We ran r2SCAN meta-GGA on CaAl2O4 (I-4) and found that its shear modulus of elasticity is 33 GPa and its modulus of elasticity is 86 GPa.

When CuTiO3 (P-1) is calculated with Boltzmann equation in r2SCAN+U (remark: without scattering by spins), the κ_lat anisotropy ratio (max/min) at room temperature from BTE calculations using r2SCAN with a Hubbard U correction is 2.18, the lattice thermal conductivity along the least conductive direction at room temperature (BTE, r2SCAN+U) is 4.65 W/(m·K) and the mean phonon thermal conductivity κ_ph at room temperature calculated using r2SCAN with a Hubbard U correction is 8.10 W/(m·K).

We ran r2SCAN meta-GGA on MgThSe3 (Cmcm) and found that its ρ_calc is 6.68 g/cm^3, its energy above the convex hull of competing phases is 10 meV atom⁻¹ and its crystal binding energy relative to isolated atoms is 4.86 eV/atom.

When Sc7B10S2 (P-6m2) is calculated with r2SCAN meta-GGA, the calculated VBM–CBM gap is 0.00 eV.

We ran r2SCAN, for the best-conducting or the mean polarisation on Ti3N2 (Pnma) (remark: above a zero of ε1 at 1.07 eV that is too damped to count) and found that its lowest plasmon energy (best-conducting or mean polarization) is 14.42 eV.

When cubic Cu2O(SeO3) is calculated with r2SCAN+U, Reuss's bound at 300 K, the Reuss-averaged bulk modulus at room temperature from r2SCAN with a Hubbard U correction is 65.1 GPa. As measured, it has a bulk modulus of 74.8 GPa (cubic, quoted from earlier high-pressure experiment).

We ran r2SCAN meta-GGA on MnFeRu2Ga2 (10-10) (P-3m1) and found that its surface energy is 2.09 J/m².

We ran Boltzmann equation in r2SCAN+U on Mg3VO4 (I4/mmm) (temperature: 300) and found that its mean relative phonon linewidth at room temperature (BTE, r2SCAN+U) is 0.66 % and its wave-like tunneling fraction of the lattice thermal conductivity at room temperature from the Boltzmann transport equation with r2SCAN+U is 1.25 %.

When ZnSc8Ti9N18 (100) (C2/m) is calculated with r2SCAN meta-GGA, the surface energy is 1.37 J/m².

We ran r2SCAN meta-GGA on Cs2RbSrSiS4I (P21/c) and found that its compression modulus is 16 GPa.

We ran r2SCAN meta-GGA on Zn2BiSb3 (P21/c) and found that its lattice thermal conductivity along the most conductive direction at room temperature (BTE, r2SCAN) is 6.32 W/(m·K).

When Cu2In5O4Cl4 (Pmmn) is calculated with r2SCAN meta-GGA, the ρ_calc is 5.04 g/cm^3, the energy above the convex hull of competing phases is 58 meV atom⁻¹, the crystal binding energy relative to isolated atoms is 3.68 eV/atom and the N(E_F) is 0.10 per eV per atom.

When Sr2TiWO6 (Fm-3m) is calculated with r2SCAN meta-GGA, the shear modulus of elasticity is 105 GPa and the modulus of elasticity is 266 GPa.

When Ir2Te5 (P-1) is calculated with r2SCAN meta-GGA, the compression modulus is 77 GPa.

When CsSr2LaNi8P8 (P4/nmm) is calculated with r2SCAN, from the Fermi surface, the mean plasma frequency is 4.07 eV.

When Rb6In23Sb17 (P3) is calculated with r2SCAN+rVV10, the cell volume per atom is 35.5 Å³/atom.

When BiCdSiS4 (P4/nnc) is calculated with r2SCAN meta-GGA, the cell volume per atom is 26.6 Å³/atom.

When Li3Be2ZnAs3 (P3m1) is calculated with a fit to the RPA's screening (on r2SCAN's bands), the screening parameter is 1.22 Å⁻¹.

We ran r2SCAN+D3 on ZnAlNOF6 (P3) and found that its compression modulus is 36 GPa.

When Cs4AgCl3 (Pm-3m) is calculated with r2SCAN meta-GGA, the total magnetic moment per atom is 0.00 μB per atom.

When NaCl-type LuSe is calculated with r2SCAN meta-GGA, the calculated VBM–CBM gap is 0.00 eV.

We ran r2SCAN meta-GGA on MnFe2 (Fd-3m) and found that its total magnetic moment per atom is 1.59 μB per atom.

When Ge6W8Mo3As6Te5Se2S15 (P3) is calculated with r2SCAN+rVV10, the ρ_calc is 6.67 g/cm^3, the energy above the convex hull of competing phases is 45 meV atom⁻¹ and the crystal binding energy relative to isolated atoms is 4.78 eV/atom.

When CuIn4Se6 (P1) (temperature: 300) is calculated with Boltzmann equation in the hybrid HSE06, the mean phonon thermal conductivity at room temperature from Boltzmann transport with the HSE06 hybrid functional is 0.69 W/(m·K), the lowest directional lattice thermal conductivity at room temperature from the Boltzmann transport equation with HSE06 is 0.55 W/(m·K), the κ_L anisotropy (max/min) at room temperature from the HSE06 phonon BTE is 1.43, the phonon ⟨Γ/ω⟩ at room temperature (HSE06, BTE) is 3.46 % and the κ_C/(κ_P + κ_C) at room temperature (phonon BTE, HSE06) is 19.66 %.